DFT results

crystal  space group  system  method  remark  result  experiment
Sr3Ta6Si4O26  P-62m  -  r²SCAN, harmonic  -  lowest zone-centre optical mode frequency calculated with r2SCAN (negative if imaginary) 44 1/cm; r2SCAN wavenumber of the highest optical mode at Γ excluding the non-analytical term 1158 1/cm; r2SCAN minimum phonon frequency ω_min over cell-doubling modes (< 0 if imaginary) 35 1/cm; largest imaginary phonon frequency (r2SCAN, given as negative, 0 if none) 0 1/cm; max. phonon freq. (r2SCAN) 1200 1/cm; centre of gravity of the r²SCAN vibrational density of states 406 1/cm  -
Fe3Ni4Ga  I4/mmm, no. 139  -  r²SCAN  -  total magnetic moment per atom 1.39 μB per atom  -
Gd5Ru2O12  C2/m  -  r²SCAN  -  E_f -2.93 eV per atom  -
SmRhIn  P-62m, no. 189  -  r²SCAN  -  cell volume per atom 21.8 A^3/atom  volume = 21.57 Å³/atom (diffraction)
(101)-oriented Nb4GaB surface  Cmcm, no. 63  -  learned potential, on a structure that it relaxed and DFT didn't  -  ΔE_O* (MLFF energy and relaxation, not DFT-relaxed) -2.468 eV  -
Y3ThBi4  Cmmm  -  r²SCAN+rVV10  -  cell volume per atom 31.9 A^3/atom  -
ZrSn15O32  Fmmm, no. 69  -  r²SCANh  -  calculated electronic band gap E_g with SOC included 3.02 eV; density 6.87 g/cm^3; E_compound − E_competing phases 9 meV atom⁻¹  -
Cu3Al  P4/nmm, no. 129  -  r²SCAN  -  density 7.31 g/cm^3; E_compound − E_competing phases 156 meV atom⁻¹; crystal binding energy relative to isolated atoms 3.86 eV per atom; electronic DOS g(E_F) 0.26 per eV per atom  -
In12Sb3PO28  C2/m  -  HSE  -  total magnetic moment per atom 0.00 μB per atom  -
Ti15SiO32  P1, no. 1  -  r²SCAN  -  total magnetic moment per atom 0.00 μB per atom  -
MoCd11As24  P2, no. 3  -  r²SCAN+rVV10  -  shear modulus G 17 GPa; elastic modulus 45 GPa  -
Mo3I8  P-3m1  -  r²SCAN+rVV10  -  density 5.84 g/cm^3; E_compound − E_competing phases 153 meV atom⁻¹; crystal binding energy relative to isolated atoms 2.93 eV per atom; electronic DOS g(E_F) 0.23 per eV per atom  -
chalcopyrite BeGeP2  -  -  DD-r²SCANH with spin-orbit coupling  -  smallest vertical gap relative to the band gap E_g, both from DD-r2SCANH 0.38 eV  -
Al4SiC4  P63mc  -  a search for surface states (r²SCAN)  may differ on a face or cut of like energy; a learned potential puts a cut that couldn't be used 0.64 J/m² lower  calculated part of the energy gap E_g taken up by surface states 1.47 eV  -
lithium indium telluride  I-42d, no. 122  -  HSE06+D3  -  E_f -0.71 eV per atom  -
(111)-oriented Cu15Si4 surface  I-43d, no. 220  -  r²SCAN  -  H2O adsorption energy ΔE_ads in the molecular state from r2SCAN -0.63 eV  -
Ca5Ga6O14  Cmc2_1, no. 36  -  r²SCAN  -  static ε_r 10.5  -
(100)-oriented ZrNbTe4 surface  C2/m, no. 12  -  r²SCAN+rVV10  -  E_vac − E_F 4.83 eV  -
Ca2CdAs2  Cm, no. 8  -  r²SCAN  -  bulk elastic modulus 50 GPa  -
SrSc2S4  Pnma, no. 62  -  DD-r²SCANH with spin-orbit coupling  -  calculated VBM–CBM gap 2.66 eV  -
SrLaFeO4  I4mm, no. 107  -  HSE  -  calculated VBM–CBM gap 3.62 eV  -
CdBeS2  I-42d  -  the study of doping limits (r²SCAN, against HSE06's band edges)  -  n-type pinning energy below the CBM 0.428 eV; p-type doping limit relative to the valence band maximum -0.13 eV  -
(100)-oriented Cs10As2S8ICl3 surface  Cm, no. 8  -  r²SCAN  perhaps lowered by a distortion  E_surf 0.16 J/m2  -
Ni3P2  C2/m, no. 12  -  r²SCAN  -  shear modulus G 70 GPa; elastic modulus 185 GPa  -
Ti5Ni2Zn4  Pbam, no. 55  -  r²SCAN  -  cell volume per atom 14.5 A^3/atom  -
ZnAu2SiO4  Pc  -  r²SCAN  -  cell volume per atom 14.1 A^3/atom  -
(102)-oriented CePdGa6 surface  P4/mmm, no. 123  -  RPBE  -  adsorption energy of CH3 calculated with the RPBE functional 0.80 eV  -
CePdSb  P6_3/mmc, no. 194  -  r²SCAN  -  E_f -1.19 eV per atom  -
AgGeSiP3  Cc  (11-1) surface  r²SCAN  -  E_surf 0.71 J/m2  -
Cu2ZnSiSe2S2  C2, no. 5  Ag incorporated on the Cu sublattice  the study of a defect (r²SCAN, against HSE06's band edges)  -  defect formation energy for a midgap Fermi level, minimized over the allowed atomic chemical potentials 0.49 eV  -
TaTeCl9  C2/c, no. 15  Hf incorporated on the Ta sublattice  the study of a defect (r²SCAN+rVV10, against HSE06's band edges, with one trapped carrier's self-interaction removed)  -  defect formation energy for a midgap Fermi level, minimized over the allowed atomic chemical potentials 0.82 eV  -
(0001)-oriented NaCuTe surface  P6_3/mmc, no. 194  -  r²SCAN  may be polar  E_surf 0.73 J/m2  -